NiMn3Y2Si4 in P-4m2, No. 115 by r²SCAN (remark: doubtful) => volume 15.8 Å³/atom
NbTi2Hf2N5 in R-3m, No. 166, under biaxial strain of -1.2% in the (0001) plane by r²SCAN => volume 10.5 Å³/atom
Hg2Cd3Se4Te in R3m, No. 160 by HSE06 => volume 30.4 Å³/atom
Sn5Ba in P6/mmm, No. 191 by r²SCAN => volume 30.4 Å³/atom
InIrLi2 in I4/mmm by r²SCAN => volume 15.1 Å³/atom; vs measured: InIrLi2 (Fm-3m): volume = 17.01 Å³/atom (diffraction)
N in P-1, No. 2 by rev-vdW-DF2 (remark: doubtful) => volume 21.0 Å³/atom
La2Pd2Au3 in C2/m, +1.5% biaxial strain in the (010) plane by PBEsol => volume 21.1 Å³/atom
FeNi4In5 in P4/mmm by PBEsol => volume 15.0 Å³/atom
C2H18CdN2O12S2 in P-1, No. 2, 1.5 GPa by r²SCAN+D3(BJ) => volume 8.2 Å³/atom; vs measured: C2H18CdN2O12S2 (P-1) at ambient pressure: volume = 9.09 Å³/atom (293 K, diffraction)
ZnMgO2 in P3m1, No. 156, uniaxial [11-20] strain of -1.5% by PBEsol => volume 11.8 Å³/atom
C8H8As2Se2 in C2/c, No. 15, 3 GPa by rVV10 => volume 11.9 Å³/atom
GaAlPt10As2 in I4/mmm, No. 139 by HSEsol => volume 15.2 Å³/atom
Y3Ni4Ge4 in Immm by HSE06 => volume 16.6 Å³/atom
ZrSeS in P-4m2, No. 115, uniaxial [100] strain of -0.5% by GFN1-xTB (tight binding) => volume 25.4 Å³/atom
Ga5Gd3O12 garnet by r²SCAN => volume 11.8 Å³/atom; vs measured: volume = 11.87 Å³/atom (diffraction)
MgPbIn2Cl6 in R-3, No. 148 by r²SCAN => volume 28.8 Å³/atom